First-principles data

[PBE] ZrNbN2 [P-6m2], -1.5% biaxial strain in the (0001) plane (remark: without LO-TO splitting): highest Γ-point phonon frequency = 638 cm⁻¹
[PBE+D4] AgBiCl₄ [#12]: average volume per atom = 27.5 Å3/atom
[LDA+U] Sn₂SbVO₆ [#38]: theoretical bandgap = 1.06 eV
[HSEsol] RbFeCl₃ [#194], +2% isotropic strain within the (0001) plane: maximum spin magnetic moment on a single atom = 3.638 μB; vs lab value: unstrained RbFeCl3 (P63/mmc): ordered moment = 2 μB (for Fe, 1.6 K, neutron powder diffraction)
[GW (G₀W₀@PBE)] barium titanium oxide [#6]: theoretical lowest direct bandgap = 3.870 eV; vs lab value: BaTiO3 (P4mm): smallest direct gap = 3.05 eV (298 K, optical absorption)
[MACE-MPA-0 (machine-learned potential)] cinnabar-type mercury(II) selenide, +4.5% isotropic strain within the (101̄0) plane: strain energy = 4.353 meV per atom, mean in-plane stress σ_∥ (positive = tensile) = 0.680 GPa
[PBEsol] OsRuB₄ [#25], -2% isotropic strain within the (001) plane: theoretical bandgap = 0.00 eV
[PET-OMat-S (machine-learned potential)] ordered TiSi₀.₅Ge₀.₅ [#47], +3% isotropic strain within the (001) plane: strain energy = 16.87 meV per atom, mean in-plane stress σ_∥ (positive = tensile) = 4.508 GPa
[LDA] CaF2-type platinum dialuminide, -1% isotropic strain within the (001) plane: mean density of states in a window of roughly ±0.2 eV centred on E_F = 0.392 states/eV per atom, mean Fermi speed = 9.841 10⁵ m/s
[r2SCAN] Zn4SeTe3 [I-42m]: reciprocal of the direction-averaged inverse hole effective mass = 0.239 m_e
[GFN1-xTB (tight binding)] CuPt-ordered GaP₀.₅As₀.₅ (remark: without LO-TO splitting): highest Γ-point phonon frequency = 304 cm⁻¹
[revPBE] Sr₂SeSO₆ [#6] (remark: doubtful: it includes the strain energy of another functional's geometry): heat of formation = -1.83 eV/atom
[GW (G₀W₀@PBE)] wurtzite boron nitride: theoretical lowest direct bandgap = 10.23 eV; vs lab value: BN (hexagonal (layered), P63/mmc): smallest direct gap = 6.42 eV (film, 300 K, photocurrent excitation spectroscopy)
[LDA (VWN)] GeSb2Te4 [I-4m2] (remark: doubtful: it includes the strain energy of another functional's geometry): total energy with respect to the R3̄m structure = 12.62 meV per atom
[PET-MAD-S 1.6 (machine-learned potential)] GeBi₂SeTe₃ [#44]: heat of formation = -0.11 eV/atom
[HSE06] Ga₄Al₄N₅P₃ [#6] (remark: doubtful: the step to a band edge, which was taken from another method's bands, may not hold here): theoretical bandgap = 0.00 eV
[CHGNet 0.3.0 (machine-learned potential)] Ga₂AlP₃ [#156], biaxially strained by +2% in the (0001) plane, cell otherwise fixed: strain energy = 8.582 meV per atom, mean in-plane stress σ_∥ (positive = tensile) = 3.119 GPa
[PBEsol] ordered SnSe₀.₅Te₀.₅ [#8], uniaxial ε_[001] = +1.5%, ε_⊥ = 0: ⟨d_NN⟩ = 2.983 Å, shortest Te–X distance (X in the first shell) = 3.068 Å, distance from tellurium to the furthest atom in its first coordination sphere = 3.284 Å
[r2SCANh] 1T-SnSe2 [P-3m1], at 2 GPa: theoretical lowest direct bandgap = 1.612 eV; vs lab value: SnSe2 (CdI2 type, P-3m1) at ambient pressure: smallest direct gap = 1.97 eV (single crystal, 77 K, allowed direct transitions, optical absorption edge)
[MACE-MPA-0 (machine-learned potential)] cubic Laves phase lanthanum dialuminide: average volume per atom = 22.4 Å3/atom
[PBEsol] Ir₂PtRuSi₄ [#6] (remark: doubtful: it includes the strain energy of another functional's geometry): heat of formation = -0.72 eV/atom
[PBE] half-Heusler ScPtSb [F-43m] (remark: without LO-TO splitting): highest Γ-point phonon frequency = 217 cm⁻¹
[PET-OMat-S (machine-learned potential)] Pd2Pt2GeSi3 [Pm]: shear modulus (VRH average) = 58.87 GPa, modulus of elasticity (Hill average) = 156.1 GPa
[PBE] Hg₂CdSTe₂ [#44] (remark: doubtful): shear modulus (VRH average) = 12.84 GPa, modulus of elasticity (Hill average) = 35.05 GPa, Poisson's ratio from the Hill-averaged bulk and shear moduli = 0.365, longitudinal acoustic velocity (polycrystalline average) = 3.003 km/s, transverse elastic wave velocity in the polycrystal = 1.386 km/s, Θ_D (elastic) = 144.7 K
[PBEsol] magnesium silicon arsenide [#33]: volumetric mass density = 3.574 g/cc, ⟨d_NN⟩ = 2.412 Å, unit-cell edge length a = 6.839 Å, lattice parameter b = 8.331 Å, cell length c = 6.598 Å, ⟨d_NN⟩ (As site, 2-fold coordination) = 2.361 Å
[r2SCAN+rVV10] Fe4SbAs [P4mm]: mean density of states in a window of roughly ±0.2 eV centred on E_F = 0.711 states/eV per atom, spin polarisation of the electronic states near the Fermi level = -43.23 %, maximum spin magnetic moment on a single atom = 2.777 μB
[GFN1-xTB (tight binding)] titanium(III) nitride, -2.4% uniaxial deformation along [111]: average volume per atom = 9.1 Å3/atom; vs lab value: unstrained TiN (Fm-3m): volume = 9.51 Å³/atom (diffraction)
[MACE-MPA-0 (machine-learned potential)] ordered Sn₀.₅Ge₀.₅Se, atomically thin sheet (remark: without LO-TO splitting): highest Γ-point phonon frequency = 214 cm⁻¹
[MACE-MPA-0 (machine-learned potential)] Ba₂TiPbO₆ [#123]: heat of formation = -2.49 eV/atom
[HSE06@PBE] La₃YO₆ [#156], uniaxial ε_[11̄00] = -3%, ε_⊥ = 0: theoretical lowest direct bandgap = 5.938 eV
[PBE+D3(BJ)] WHfS₂Te₂ [#187]: average volume per atom = 22.6 Å3/atom
[PBEsol] ordered Ta₀.₅Nb₀.₅W [#216]: min. optical phonon freq. at Γ (imag. as negative) = 162.9 cm⁻¹